Formula  Symmetry  System  experimental value  Theory  Remark  Result
IrGaSe3  R3m  -  -  r2SCAN+D4  -  volume 22.2 Å³ per atom
AlS  Pnma  -  -  r2SCAN meta-GGA  -  volume 22.5 Å³ per atom
PdNiO2  I4122  -  -  r2SCAN+U  -  volumetric mass density 6.96 g cm⁻³; energy relative to competing phases 93 meV per atom
zircon-type VYO4  -  temperature: 300  thermal conductivity = 9.5 W/(m K) (single crystal, along c, undoped, approximate literature average)  r2SCAN meta-GGA  -  r2SCAN BTE lattice thermal conductivity along c at 300 K 11.52 W/m-K
SrLiP  P63/mmc  (10-10) facet  -  r2SCAN+rVV10  -  E_surf 0.94 J m⁻²
Zr6AlCaN8  P3m1  -  -  DFT (PBEsol)  -  calculated electronic band gap 0.00 eV
AgPtMg2  Fm-3m  spin-orbit: if heavy  -  the bands' velocities (r2SCAN, with PBEsol's spin-orbit correction)  -  plasma energy ħω_p (r2SCAN) 7.43 eV
InAs  Pnnm  -  InAs (F-43m): volume = 27.79 Å³/atom (diffraction)  r2SCAN+rVV10  -  volume 28.1 Å³ per atom
GaSi3Se  P-3m1  (11-23) facet  -  r2SCAN+rVV10  -  E_surf 1.33 J m⁻²
Cu7Bi8AgO8S8  Pm  ISPIN = 1  -  r2SCAN+rVV10  -  volumetric mass density 8.30 g cm⁻³; crystal binding energy relative to isolated atoms 3.92 eV per atom
Cd2MgSb6  I4122  -  -  r2SCAN+rVV10  -  volumetric mass density 5.79 g cm⁻³; energy relative to competing phases 24 meV per atom; crystal binding energy relative to isolated atoms 2.46 eV per atom
Zr2B2N  R-3m  -  -  r2SCAN meta-GGA  -  calculated electronic band gap 0.00 eV
Zn11(CN2)10(OH)F  Imm2  -  -  r2SCAN+rVV10  -  elastic shear modulus 14 GPa; Young's modulus E 40 GPa
CdSe  Pm-3n  -  CdSe (phase not stated): band gap = 1.74 eV (bulk material)  HSE06 hybrid DFT  -  calculated electronic band gap 1.63 eV
AgBa2P  Fm-3m  -  -  r2SCAN+rVV10  -  net spin moment 0.00 μ_B/atom
Sr4LiB3P6  Im-3m  (111) facet  -  r2SCAN meta-GGA  may be polar  E_surf 0.74 J m⁻²
ZnBaSb2  I4/mmm  -  -  r2SCAN+rVV10  -  elastic shear modulus 27 GPa; Young's modulus E 66 GPa
V4BeSe7S  R3m  -  -  r2SCAN meta-GGA  -  K_0 68 GPa
VTaO5  Pnma  -  -  r2SCAN+U+rVV10  -  lowest optic-mode frequency ω_opt,min -47 1/cm; maximum zone-center phonon frequency with LO-TO splitting 1079 1/cm
Fe3Al  I4/mmm  -  -  r2SCAN meta-GGA  -  volume 12.1 Å³ per atom
W3La2O12  P-421m  -  -  r2SCAN0  -  electronic contribution to the dielectric constant 2.81; frequency of the softest optical mode at the Brillouin-zone center 36 1/cm; maximum zone-center phonon frequency with LO-TO splitting 1037 1/cm
BaOs2Si2  Fddd  gap: HSE06  -  r2SCAN, with independent particles  -  film thickness required to reach an optical density of 3 at 193 nm 55 nm; n (film, λ = 193 nm) 2.19; imaginary part of the film's refractive index at 193 nm 1.91
Ra5ThAu2Hg2  P4/mmm  -  -  DFT (PBEsol)  -  volumetric mass density 9.54 g cm⁻³; electronic DOS g(E_F) 0.98 per eV per atom
Al2HgGeAs4  I-42m  temperature: 300, grain: 50  -  r2SCAN+rVV10  -  r2SCAN BTE lattice thermal conductivity along c at 300 K 5.40 W/m-K; fraction of lattice thermal conductivity κ_L retained in 50 nm grains at 300 K in r2SCAN with van der Waals interactions 43 %